Sb₂SeTe₂ (R3m, #160) / HSE06@PBE / calculated direct gap Eg,dir: 0.248 eV; vs observed: Sb2SeTe2 (R-3m): band gap 0.34 eV (296 K, optical transmission)